DFT results

TeO3 in R-3c, +0.8% biaxial strain in the (10-10) plane / HSE03 / theoretical E_g^dir 2.578 eV
ordered MgSe0.25Te0.75 in R3m / evGW0@r²SCAN / theoretical E_g^dir 3.633 eV
ZnTiIrGa in F-43m, in the MgTiIrGa lattice / HSE / theoretical E_g^dir 1.071 eV
Cd3Be3S2Se4 in P3m1 / HSE / theoretical E_g^dir 2.074 eV / m_h* (harmonic average over directions) 0.480 mₑ
magnesium dioxide in Immm / HSE / theoretical E_g^dir 5.384 eV [observed: MgO2 (Pa-3): optical gap 4.41 eV (nanostructure, UV-Vis absorption)]
CaSnO3 in R-3, -2% uniaxial strain along [11-20] / HSE / theoretical E_g^dir 5.160 eV / E_strained − E_unstrained 2.915 meV/atom / axial stress under uniaxial loading (tensile positive) -3.417 GPa
AgCd2AlS4 in I-42m, in the AgHg2AlS4 lattice / r²SCAN / theoretical E_g^dir 1.823 eV
In2GaAlSb4 in P-4m2 / SCAN0 / theoretical E_g^dir 1.445 eV